## PbV2O6 (lead metavanadate) (space group Pbcn)
r2SCAN results
volume: 12.5 Å³/atom

## Ba3VSe5 (space group P63/mcm)
r2SCAN+rVV10 results
volume: 27.6 Å³/atom

## cubic sodium tantalate
r2SCAN results
volume: 12.3 Å³/atom
measured: volume = 12.15 Å³/atom (diffraction)

## SnGeAs2 (space group C2/m)
r2SCAN+rVV10 results
volume: 25.6 Å³/atom

## MnP-type PdGe (space group Pnma)
r2SCAN results
volume: 16.1 Å³/atom
measured: volume = 15.75 Å³/atom (diffraction)

## Zr3NiPt2In2Te (space group Imm2)
PBEsol results
volume: 20.5 Å³/atom

## Hf4Ni15Sn (space group P4/mmm)
r2SCAN results
volume: 12.6 Å³/atom

## PbMg4Zn14Sn3Te2O32 (space group C2)
HSE06 results
volume: 11.4 Å³/atom

## Ag5Cs10MnTa4Te20 (space group Fddd)
r2SCAN+rVV10 results
volume: 39.8 Å³/atom

## AgCsS3Zr (space group Cmcm)
r2SCAN results
volume: 25.6 Å³/atom

## Ca6Cu22Mg (space group R3m)
r2SCAN results
volume: 15.6 Å³/atom

## Al5BiMg3Te9 (space group P1)
r2SCAN+rVV10 results
volume: 32.3 Å³/atom

## B8 barium oxide
HSE06 results
volume: 20.4 Å³/atom

## FeOF (space group Pmc21)
r2SCAN+U results
volume: 12.0 Å³/atom

## GeP3RbSiSn (space group Pnma)
r2SCAN+rVV10 results
volume: 25.7 Å³/atom

## F11Sr3Ta (space group P21/c)
r2SCAN+rVV10 results
volume: 13.9 Å³/atom

## orthorhombic germanium monosulfide
rev-vdW-DF2 results
volume: 20.9 Å³/atom
measured: volume = 20.48 Å³/atom (diffraction)

## GaGe2Si15Te2 (space group C2/m)
r2SCAN+D4 results
volume: 22.1 Å³/atom

## Ir3WY2 (space group R-3m)
r2SCAN results
volume: 18.4 Å³/atom

## O12Pb3Sc4 (space group R3)
r2SCAN results
volume: 12.4 Å³/atom

## Na3Fe4O8 (space group P-1)
r2SCAN+U+rVV10 results
volume: 11.1 Å³/atom

## Ba3SrSc2Nb2O11 (space group P4/mmm)
r2SCAN results
volume: 14.3 Å³/atom

## In32MoSn15Te16 (space group P-4)
r2SCAN+rVV10 results
volume: 35.8 Å³/atom

## Ge7Hf6Pd16 (space group Fm-3m)
LDA results
volume: 15.3 Å³/atom

## Zr2Ge (space group I4/mcm)
r2SCAN results
volume: 20.0 Å³/atom

## CaO6SrTi2 (space group Pmc21)
r2SCAN results
volume: 11.6 Å³/atom

## K2PdS (space group P63/mmc)
r2SCAN results
volume: 28.1 Å³/atom

## Co2ScSi2Ti (space group Pmn21)
r2SCAN results
volume: 13.8 Å³/atom

## As4Cs4Ga2Mg (space group I222)
HSE06+D3 results
volume: 29.8 Å³/atom

## Ag3NbSe4 (space group P-43m)
r2SCAN+rVV10 results
volume: 28.8 Å³/atom

## Al3AsLi2S4 (space group P1)
r2SCAN results
volume: 20.4 Å³/atom

## Tl2S (space group Fd-3m)
r2SCAN+rVV10 results
volume: 30.0 Å³/atom
measured: Tl2S (R3): volume = 28.91 Å³/atom (diffraction)